DFT (PBEsol) run on Ca₂CuNiO₆ (space group P4/mmm) finished: net moment = 0.14 μB/atom
rigid-ion Morse (force field) run on ScAlO3 (space group R-3c), at 20 GPa finished: volume = 9.0 Å³/atom; vs experimental value: ScAlO3 (Pnma) at ambient pressure: volume 9.30 Å³/atom (293 K, diffraction)
DFT (PBEsol) run on α-manganese monotelluride (space group P6₃/mmc), uniaxial [1-100] strain of -0.5% finished: mean Fermi velocity = 2.999 10⁵ m/s, largest spin moment on one atom = 3.925 μB; vs experimental value: unstrained MnTe (NiAs type, P63/mmc): ordered moment 5 μB (for Mn)
non-SCC DFTB (tight binding) run on rutile-type silicon(IV) oxide, uniaxial [110] strain of -1.2% finished: energy relative to the unstrained cell = 2.223 meV/atom, uniaxial stress, positive in tension = -8.056 GPa
PBEsol+D3 run on Al₂SeTe (space group P-6m2), shear strain of +4.5% between the [11-20] and [0001] directions (remark: doubtful: it includes the strain energy of another functional's geometry) finished: energy relative to the unstrained cell = 1.689 meV/atom
DFT-LDA run on AsBi₂Cl₂Cu₂N (space group R3m), at 1.5 GPa finished: density of states within about 0.2 eV of the Fermi level = 0.485 states/eV per atom
SevenNet-0 (machine-learned potential) run on Ag₂BaSe₂ (space group I4/mmm), under biaxial strain of +2% in the (001) plane finished: energy relative to the unstrained cell = 4.097 meV/atom, mean in-plane stress, positive in tension = 1.259 GPa
LAK run on MnP-type iron monoarsenide (space group Pnma) finished: net moment = 0.00 μB/atom
DFT (PBEsol) run on Hf₂PbS₆Sr (space group Amm2) finished: hole mass (harmonic mean over directions) = 0.407 m_e
SevenNet-l3i5 (machine-learned potential) run on BST 50/50 (space group Cm) finished: volume = 12.9 Å³/atom
DFT (PBE) run on tetragonal germanium(IV) oxide, under uniaxial strain of +1.6% in the [100] direction, other dimensions fixed finished: mean distance to the nearest neighbour = 1.903 Å, shortest distance from Ge to its first shell of neighbours = 1.903 Å, longest distance from Ge to its first shell of neighbours = 1.971 Å
PBE0@PBE run on CdMgO₃Zn (space group Imm2), uniaxial [100] strain of +3% finished: theoretical smallest direct gap = 2.973 eV
PBE+D3(BJ) run on diniobium pentoxide (space group P2₁/m), uniaxial [100] strain of -2.4% finished: hole mass (harmonic mean over directions) = 3.073 m_e, energy relative to the unstrained cell = 3.816 meV/atom, uniaxial stress, positive in tension = -3.758 GPa
GW (G0W0 from PBE) run on dilithium telluride (space group Fm-3m), at 4 GPa finished: theoretical smallest direct gap = 5.098 eV
DFT (PBEsol) run on BaPbZr2O6 (space group Amm2), +2.4% biaxial strain in the (001) plane finished: energy relative to the unstrained cell = 14.85 meV/atom, mean in-plane stress, positive in tension = 6.779 GPa
MACE-MPA-0 (machine-learned potential) run on AgAl (space group P3m1) finished: energy of formation = -0.04 eV/atom
DFT (PBEsol) run on Ge₅Si₉ (space group Imm2) finished: theoretical smallest direct gap = 0.208 eV
PBE+D3 run on dibismuth tritelluride, nanosheet, biaxial strain ε∥ = +2% finished: energy relative to the unstrained cell = 5.975 meV/atom, mean in-plane stress, positive in tension = 1.367 N/m
DFT-LDA run on CoFe₂Ni (space group P4/mmm) finished: density of states within about 0.2 eV of the Fermi level = 1.599 states/eV per atom, mean Fermi velocity = 2.110 10⁵ m/s, spin polarisation near the Fermi level = 36.50 %, largest spin moment on one atom = 1.735 μB
r2SCAN meta-GGA run on CN₄Si₂ (space group P2₁/m), under uniaxial strain of +2% in the [010] direction, other dimensions fixed finished: theoretical smallest direct gap = 2.470 eV
SCAN run on Mo₃Se₄Te₄Ti (space group P3m1), under biaxial strain of +2% in the (0001) plane finished: theoretical band gap = 0.00 eV
SCAN run on Ba2CaMoO6 (space group Fm-3m), +3% biaxial strain in the (001) plane finished: energy relative to the unstrained cell = 19.79 meV/atom, mean in-plane stress, positive in tension = 7.126 GPa
PW91 run on InAgO (space group Cmme), at 15 GPa finished: density of states within about 0.4 eV of the Fermi level = 0.153 states/eV per atom
DFT (PBE) run on CCd₂Li₄S₂ (space group P4/mmm), at 1.5 GPa (remark: doubtful) finished: density of states within about 0.2 eV of the Fermi level = 0.216 states/eV per atom
DFT (PBEsol) run on α-Zr (space group P63/mmc) finished: resistivity times mean free path, ρλ (in the basal plane) = 14.96 10⁻¹⁶ Ω m², resistivity times mean free path, ρλ (along c) = 9.375 10⁻¹⁶ Ω m²
rigid-ion Morse (force field) run on TiSi2O6 (space group C222), at 6 GPa finished: volume = 14.8 Å³/atom
DFT-LDA run on In5BP6 (space group Cm) (remark: doubtful: it includes the strain energy of another functional's geometry) finished: energy of formation = -0.14 eV/atom
DFT (PBE) run on Au₃PdSn₄ (space group P2/m) finished: density of states within about 0.2 eV of the Fermi level = 0.342 states/eV per atom
DFT-LDA run on InPbSi (space group P6₃/mmc), at 0.5 GPa finished: volume = 22.9 Å³/atom
HSE06+D3(BJ) run on Sb2Se2Te, sheet (remark: doubtful: the step to a band edge, which was taken from another method's bands, may not hold here) finished: ionization energy = 5.70 eV
optB88-vdW run on Bi₄GeTe₇ (space group P-3m1) finished: energy of formation = -0.23 eV/atom; vs experimental value: formation enthalpy -191 kJ/mol
DFT (PBEsol) run on Al₂BaO₆Zr (space group P4/mmm) finished: hole mass (harmonic mean over directions) = 1.947 m_e